DFT results

formula, symmetry, system, method, remark, result, observed
Y3Ir2Pd, Cmmm, "neutral Pd-on-Y antisite (8-fold site), 24-atom cell", DFT (LDA), -, average DOS within approximately ±0.4 eV of the Fermi level 0.476 states/eV per atom, -
IrMgP, No. 189, -, DFT-PBEsol, -, average DOS within approximately ±0.4 eV of the Fermi level 0.263 states/eV per atom, -
Ca2HfSb4Zr, No. 10, -, DFT-HSE06, -, average DOS within approximately ±0.4 eV of the Fermi level 0.162 states/eV per atom, -
CrGeMn2S6, No. 146, -, DFT-r2SCAN, -, average DOS within approximately ±0.4 eV of the Fermi level 0.304 states/eV per atom; spin polarisation in the vicinity of the Fermi level 45.41 %; maximum local spin moment 3.906 Bohr magnetons, -
BiGe5La8, No. 82, "neutral lanthanum monovacancy (V_{La}) (10-fold site), 28-atom supercell", HSE12+SOC, "doubtful: the average over energy may be far from the value at the Fermi level itself, and can even change the other way", average DOS within approximately ±0.4 eV of the Fermi level 0.301 states/eV per atom, -
Cu2Ru10Ir15Co9, P31m, close pair, r2SCAN+rVV10, -, average DOS within approximately ±0.4 eV of the Fermi level 0.934 states/eV per atom; spin polarisation in the vicinity of the Fermi level -2.25 %; total spin moment ms of the cell 19.37 Bohr magnetons; maximum local spin moment 1.990 Bohr magnetons, -
Ag8Ca3Sr, No. 5, -, DFT-PBEsol, -, "average DOS within approximately ±0.4 eV of the Fermi level 0.392 states/eV per atom; energy of mixing ΔE_mix (reference states: CaAg2 and SrAg2, both in space group Imma) 4.133 meV/atom", -
MgZr2Pt, P4mm, -, r2SCAN+SOC, -, average DOS within approximately ±0.4 eV of the Fermi level 0.512 states/eV per atom, -
Pd3NiSi4, Pm, -, rev-vdW-DF2, -, average DOS within approximately ±0.4 eV of the Fermi level 0.298 states/eV per atom, -
HfN4Ti2, No. 63, "neutral nitrogen monovacancy (V_{N}) (next to 4 Ti), 42-atom supercell", HSEsol, -, average DOS within approximately ±0.4 eV of the Fermi level 0.073 states/eV per atom, -
Cu4NbPd, No. 216, -, r2SCAN+SOC, -, average DOS within approximately ±0.4 eV of the Fermi level 0.512 states/eV per atom, -
Co5Ti6W, No. 71, -, DFT-PBEsol, -, average DOS within approximately ±0.4 eV of the Fermi level 0.910 states/eV per atom; spin polarisation in the vicinity of the Fermi level 11.34 %; maximum local spin moment 0.611 Bohr magnetons, -
AlAuHf, No. 157, -, HSE12s, -, average DOS within approximately ±0.4 eV of the Fermi level 0.328 states/eV per atom, -
Al2C2CrTi3, No. 156, -, DFT-HSE06, -, average DOS within approximately ±0.4 eV of the Fermi level 0.312 states/eV per atom, -
AlPt3, No. 221, -, AM05, -, average DOS within approximately ±0.4 eV of the Fermi level 0.607 states/eV per atom, -
Co2Al5, P63/mmc, "Hg substituting for Al (next to 6 Al and 6 Co), 1 in 20", DFT-PBEsol, -, average DOS within approximately ±0.4 eV of the Fermi level 0.357 states/eV per atom, -
AuTi4Zn, No. 123, "substitutional tungsten on the titanium site (W_{Ti}) (next to 8 Ti and 4 Zn), 1 out of 16", WC, -, average DOS within approximately ±0.4 eV of the Fermi level 0.859 states/eV per atom, -
RuZr5, No. 123, "neutral zirconium monovacancy (V_{Zr}) (site 2 of 3), 24-atom supercell", HSEsol, -, average DOS within approximately ±0.4 eV of the Fermi level 0.869 states/eV per atom, -
O6V2W, No. 136, -, r2SCAN+rVV10, -, average DOS within approximately ±0.4 eV of the Fermi level 0.371 states/eV per atom; spin polarisation in the vicinity of the Fermi level 99.21 %; maximum local spin moment 1.562 Bohr magnetons, "ordered moment = 0.9 μB (for V, neutron powder diffraction)"
Nb6TaTi, No. 38, "substitutional manganese on the niobium site (Mn_{Nb}) (site 2 of 4), 1 out of 24", DFT-r2SCAN, -, average DOS within approximately ±0.4 eV of the Fermi level 1.304 states/eV per atom, -
Fe6MgP4, No. 187, -, DFT-HSE06, -, average DOS within approximately ±0.4 eV of the Fermi level 0.248 states/eV per atom; arithmetic mean of the Voigt and Reuss shear moduli 157.3 GPa; VRH Young's modulus 387.3 GPa; second-order elastic constant C11 456.8 GPa; second-order elastic constant C12 122.1 GPa; second-order elastic constant C13 149.1 GPa, -
AsBi2La6Te3, No. 2, "substitutional germanium on the bismuth site (Ge_{Bi}), 1 out of 6", DFT-PBEsol, -, average DOS within approximately ±0.4 eV of the Fermi level 0.434 states/eV per atom, -
GeLa2Ni4Si3, No. 115, -, DFT-PBEsol, -, average DOS within approximately ±0.4 eV of the Fermi level 0.641 states/eV per atom, -
MoSe4Ti, -, "substitutional arsenic on the selenium site (As_{Se}) (next to 1 Mo and 2 Ti) in a sheet, 12.5% As-doped", r2SCAN+rVV10, -, average DOS within approximately ±0.4 eV of the Fermi level 0.613 states/eV per atom, -